First-principles data

rigid-ion Morse (force field) gives alpha-Li$_{2}$O (+4.5% [111] uniaxial strain) a V/N of 8 Å³ per atom. As measured, unstrained Li2O (Fm-3m) has a volume of 8.18 Å³/atom (diffraction). DFT (r2SCAN) predicts that TiAgAl$_{6}$ in P4/mmm has a V/N of 16 Å³ per atom. BEEF-vdW gives MgY$_{2}$Te$_{4}$ in R-3m a V/N of 34 Å³ per atom. DFT-PBEsol predicts that YNbO$_{4}$ in P2/c has a V/N of 12 Å³ per atom. Measurements on YNbO4 (C2/c) find a volume of 12.22 Å³/atom (diffraction). DFT-PBEsol gives ordered PbS0.25Se0.25Te0.5 in Pmm2 a V/N of 30 Å³ per atom. DFT (r2SCAN) gives Co2AlGa2 in P-3m1 a V/N of 13 Å³ per atom. SevenNet-0 (machine-learned potential) predicts that GaAl$_{5}$SbAs$_{5}$ in P3m1 ((0001) biaxial strain, ε = -3%) has a V/N of 24 Å³ per atom. DFT-PBEsol gives CuAlSiSe4 in I-4 a V/N of 23 Å³ per atom. MACE-MPA-0 (machine-learned potential) gives Y$_{2}$CrN in C2/m a V/N of 19 Å³ per atom. WC gives wolframite-type MgMoO4 in P2/c a V/N of 11 Å³ per atom. In the lab, MgMoO4 (C2/m) shows a volume of 13.23 Å³/atom (293 K, diffraction). rev-vdW-DF2 predicts that Zr$_{3}$RuAl$_{3}$Sn$_{2}$ in P-62m has a V/N of 19 Å³ per atom. DFT-PBEsol gives MgZnSSe in P-4m2 a V/N of 22 Å³ per atom. DFT (r2SCAN) predicts that SiC in Pnnm (under 6 GPa) has a V/N of 11 Å³ per atom. Experimentally, SiC (24-layer polytype, R3m) at ambient pressure has a volume of 10.37 Å³/atom (diffraction). TM predicts that SrY2Al9 in R-3m has a V/N of 20 Å³ per atom. SCAN+rVV10 predicts that Na$_{2}$BaP$_{2}$ in I4/mmm has a V/N of 24 Å³ per atom. DFT-PBEsol predicts that fcc erbium dihydride (-2% biaxial strain parallel to (110)) has a V/N of 11 Å³ per atom. When unstrained ErH2 (Fm-3m) is measured, the volume is 11.20 Å³/atom (diffraction). DFT-PBEsol predicts that AgAlSe$_{2}$ in P3m1 ((0001) biaxial strain, ε = -1%) has a V/N of 21 Å³ per atom. Experimentally, unstrained AgAlSe2 (I-42d) has a volume of 23.83 Å³/atom (diffraction). DFT-PBEsol predicts that Al$_{5}$P$_{4}$Sb in Cm has a V/N of 22 Å³ per atom. r2SCAN+SOC gives Ag$_{4}$AuSn in C2 (-3.6% [001] uniaxial strain) a V/N of 18 Å³ per atom. DFT (r2SCAN) predicts that Nb$_{7}$Cu in P4/mmm has a V/N of 17 Å³ per atom. PET-OMAD-S (machine-learned potential) predicts that CuIn2 in Fm-3m has a V/N of 20 Å³ per atom. PET-MAD-S 1.6 (machine-learned potential) predicts that Nb$_{4}$Pd in Fmmm has a V/N of 17 Å³ per atom. r2SCAN+D3(BJ) gives MoW$_{2}$N$_{6}$ in C222 (under 1 GPa) a V/N of 20 Å³ per atom. SevenNet-l3i5 (machine-learned potential) predicts that YScIn$_{2}$N$_{4}$ in I-4m2 ((001) biaxial strain, ε = +4.5%) has a V/N of 14 Å³ per atom. vdW-DF3-opt2 predicts that YScCu$_{2}$ in Fm-3m has a V/N of 18 Å³ per atom. DFT (r2SCAN) predicts that A15 Mo$_{3}$Ir (under 2.5 GPa) has a V/N of 15 Å³ per atom. HSE12s predicts that TaNb$_{3}$C$_{3}$ in R3m has a V/N of 12 Å³ per atom. rev-vdW-DF2 gives Zr$_{2}$WTi$_{3}$ in R-3m a V/N of 19 Å³ per atom. SOGGA predicts that rock-salt NaCl in Fm-3m has a V/N of 22 Å³ per atom. Experiment gives it a volume of 22.43 Å³/atom (298 K, diffraction). DFT-PBEsol predicts that Au$_{3}$BiS$_{4}$ in I-42m (remark: doubtful: two programs disagree under PBEsol) has a V/N of 24 Å³ per atom. DFT-PBEsol gives NaHS in I4mm a V/N of 19 Å³ per atom. GAM predicts that ScHfN$_{2}$ in R-3m has a V/N of 12 Å³ per atom.